Computed values

PbO in Pmn21 by r2SCAN+D3(BJ) → computed band gap 2.1 eV; vs expt.: PbO (phase not stated): band gap = 1.9 eV (298 K)
double perovskite Ba2MoO6Zn, (1 1 0) facet, 5.8 Å film by WC → computed band gap 2.1 eV
SnSiO4, (100) film, about 9 Å thick (on the ordered crystal's own axes), with Se for the outermost O by HSE06@PBE → computed band gap 0.9 eV
α-cristobalite O2Si in P41212, (0 0 1) facet, 12.4 Å film by HSE06 → computed band gap 5.4 eV; vs expt.: bulk O2Si (phase not stated): band gap = 9.0 eV (indirect)
SiSn in R3m by PBEsol → computed band gap 0.0 eV
Ge3Ni2 in P-3m1 by optB88-vdW → computed band gap 0.0 eV
Mg4Sn3SiN8 in P3m1 by HSE06+D3(BJ)-ATM → computed band gap 1.0 eV
Zr3NbC4 in R-3m by PBE → computed band gap 0.0 eV
δ-CsPbI3 in Pnma by HSE06@PBE → computed band gap 3.1 eV
NaLi2Sb in P63mc by PBEsol → computed band gap 0.8 eV
CdSe3Zn2 in P3m1 by HSE06@PBE → computed band gap 1.5 eV
B2 PdAl in Pm-3m, (110) surface, 10.8 Å film by optB88-vdW → computed band gap 0.0 eV
Al2GeI2Pb in P3m1, sheet, 1 layer by LDA → computed band gap 0.0 eV
monoclinic O2Zr, (0 1 0) facet, 5.2 Å film by HSE06@PBE → computed band gap 3.7 eV; vs expt.: bulk O2Zr (P21/c): band gap = 5.5 eV
InP, (110) film, about 10 Å thick by AM05 → computed band gap 1.0 eV
Cd3S3SeZn in Cm by PBEsol → computed band gap 1.0 eV
HfSiO4 in F-43m by PBE → computed band gap 4.8 eV; vs expt.: HfSiO4 (amorphous): band gap = 6.0 eV
C3Hf2Zr in Immm, (0 0 1) facet, 14.7 Å film by PBEsol → computed band gap 0.0 eV
Ag in R-3m, (10-11) facet, 12.3 Å film by LDA → computed band gap 0.0 eV; vs expt.: bulk Ag (phase not stated): band gap = 0 eV (a metal, no gap)
ClFLi2 in P4/mmm by PBEsol (remark: doubtful: the cells may differ in a second way, such as a distortion that only some of them made, so their differences needn't come from the stated change) → computed band gap 6.4 eV
SbY, (001) film, about 9 Å thick, with Lu for the outermost Y by HSE06 → computed band gap 0.0 eV
AlTaN2O in Cc, (010) surface, 9.2 Å film by B3LYP → computed band gap 2.7 eV
LaSbSc in I4/mmm, (1 0 0) facet, 6.7 Å film by PBEsol → computed band gap 0.0 eV
O8SnTi3 in C222 by AM05 → computed band gap 2.3 eV